With PET-OMat-S (machine-learned potential), we obtain for Ta3Cr2 in I4/mmm (+2.4% (001) biaxial strain) a volume of 16.0 Å3/atom.
Calculations on CaHgGe in P6_3/mmc with r2SCAN meta-GGA yield a volume of 24.4 Å3/atom.
Calculations on Hf2P3 in Cmcm with PET-OMat-S (machine-learned potential) yield a volume of 18.1 Å3/atom.
Calculations on Mg2Cd2ZnTe5 in Imm2 with PET-OMat-S (machine-learned potential) yield a volume of 34.2 Å3/atom.
Calculations on Cd5S4Se in R3m (-0.5% biaxial strain in the (0001) plane) with Stillinger-Weber (force field) yield a volume of 25.2 Å3/atom.
With rVV10, we obtain for Pb2SbTe2Se in Pm a volume of 34.0 Å3/atom.
With r²SCAN+rVV10, we obtain for TiCr2AlC2 (chromium titanium aluminum carbide) in P6_3/mmc a volume of 11.2 Å3/atom.
With SevenNet-l3i5 (machine-learned potential), we obtain for HfMnRhFe in P-42m a volume of 14.7 Å3/atom.
With r2SCAN meta-GGA, we obtain for MgScCuZn in P4_2/mmc a volume of 17.1 Å3/atom.
Calculations on CaBi2TiO6 in R3 (at 16 GPa) with HSE06 hybrid DFT yield a volume of 12.3 Å3/atom.
With DFT (PBEsol), we obtain for Tl3GaAlSb5 in Imm2 (+1.6% biaxial strain in the (010) plane) a volume of 34.0 Å3/atom.
Calculations on Mg2AgAlTe4 in I-42m (-0.5% (100) biaxial strain) with r2SCAN meta-GGA yield a volume of 32.1 Å3/atom.
Calculations on Cd3SeTe2 in I4/mmm (at 3 GPa) with BEEF-vdW yield a volume of 26.5 Å3/atom.
With HSE12, we obtain for Ag8Ni in I4/mmm a volume of 16.9 Å3/atom.
With DFT (PBEsol), we obtain for 4H-zinc sulfide (uniaxially strained by -2% along [1-100]) a volume of 19.0 Å3/atom. Measurements on unstrained ZnS (4-layer polytype, P63mc) find a volume of 19.81 Å³/atom (diffraction).
Calculations on Al2Br3I3 in P-6 (at 3 GPa) with DFT-LDA yield a volume of 28.9 Å3/atom.